Computed values

LiAlO2 [P41212]
functional: r2SCAN meta-GGA
formation energy per atom: -2.97 eV/atom
experiment: formation enthalpy -1190 kJ/mol (298 K, Kubaschewski's thermochemical tables)